formula	space group	system	method	remark	result	expt.
Zn4Se3S	R3m, no. 160	Mn interstitial defect	r2SCAN, against HSE06's band edges	-	donor ionization energy ΔED from the conduction band edge 0.27 eV; distance of the deepest charge transition level from the closer band edge 0.87 eV	-
Ca2CdAs2	Cm	-	HSE06	-	calculated bandgap 1.43 eV	band gap 1.0 eV (UV/vis absorption)
monoclinic copper germanium sulfide	Cc, no. 9	-	HSE06	-	calculated minimum direct band gap 1.19 eV; calculated Eg (with SOC) 1.18 eV	band gap 1.65 eV (powder, 295 K, quantum-efficiency edge), band gap 1.59 eV (exciton photoluminescence)
MgHg4Te5	I-4, no. 82	-	derived from HSE06, and from the study of doping limits (r2SCAN+rVV10, against HSE06's band edges)	-	energy difference between the n-type and p-type doping limits 0.99 eV	-
R-niobium(V) oxide	-	-	HSE06	-	calculated bandgap 3.86 eV	Nb2O5 (phase not stated): band gap 3.4 eV (approximate)
wolframite-type indium tantalate	-	gap: G0W0, wavelength: 589, thickness: 500	r2SCAN with independent particles and G0W0's gap	-	spread of the absorption onset energy E_onset between polarisations 0.13 eV; abs. coeff. (589 nm) 0.00 per μm; theoretical maximum solar cell efficiency for a film 500 nm thick 0.0 %; high-frequency dielectric constant ε∞ in the independent-particle approximation 4.10; constringence 41.1	-
La8CrV7O32	P1, no. 1	-	HSE06	-	theoretical density 5.06 g cm⁻³; energy relative to competing phases 25 meV/atom	-
HfZrIr	Fmmm	(010) surface	r2SCAN	-	specific surface energy 2.00 J m⁻²	-
Sr3MoO6	R-3	-	HSE06	-	net magnetization 0.00 μ_B/atom	-
Ho2HgO4	C2/m, no. 12	neutral missing O atom, O-rich regime	r2SCAN	-	defect formation enthalpy ΔHf 2.53 eV	-
HfTiAl	P-3m1, no. 164	-	r2SCAN	-	net magnetization 0.26 μ_B/atom	-
orthorhombic MnCoSi	Pnma	(101) surface	r2SCAN	on (101), next to Co and Mn	dissociative chemisorption energy of H2 with fragments on neighbouring sites at the r²SCAN level -0.91 eV	-
YAl3C3	P63/mmc, no. 194	-	r2SCAN	-	E_form -0.43 eV/atom	-
Ca3Bi2Ge3O12	Ia-3d, no. 230	-	r2SCAN	-	theoretical density 5.76 g cm⁻³; energy relative to competing phases 35 meV/atom; cohesive energy (E_coh) 5.02 eV/atom	-
cubic cobalt monoxide	Fm-3m, no. 225	-	r2SCAN	-	theoretical density 6.58 g cm⁻³; energy relative to competing phases 120 meV/atom; cohesive energy (E_coh) 4.86 eV/atom	density 6.44 g/cm³ (single crystal, 298 K), cohesive energy 937 kJ/mol (heats of formation)
β-zinc oxalate	-	-	r2SCAN+rVV10	-	average volume per atom 10.1 Å³ per atom	-
Ba2S3	I41md, no. 109	-	r2SCAN+rVV10, averaged at 300 K	-	direction-averaged hole mass 1.36 mₑ	-
BiS2 (bismuth disulfide)	C2/m, no. 12	-	HSE06	-	calculated minimum direct band gap 1.91 eV	-
In4Te3 (tetraindium tritelluride)	Pnnm, no. 58	-	the study of doping limits (r2SCAN+rVV10, against HSE06's band edges)	-	n-type doping limit below the CBM -0.045 eV; p-type doping limit above the VBM 0.09 eV	-
Ti3C2As	P63/mmc, no. 194	(10-11) surface	PBEsol	-	specific surface energy 2.08 J m⁻²	-
CuFe8Ga7Te8O48	P312, no. 149	(0001) surface	r2SCAN	-	specific surface energy 0.96 J m⁻²	-
K2Zn5As4	Cmcm, no. 63	(100) surface	r2SCAN	on (100), next to As, K and Zn	H2 dissociation barrier relative to the adsorbed molecule at the r2SCAN level 0.82 eV; dissociative adsorption barrier of gas-phase H2 (r2SCAN) 0.77 eV; r²SCAN transition state energy for dissociative chemisorption of H2 0.77 eV	-
In8BiAs7	F-43m, no. 216	-	PBEsol	-	average volume per atom 29.3 Å³ per atom	-
Nd63W	Fm-3m, no. 225	-	r2SCAN	-	E_form 0.06 eV/atom	-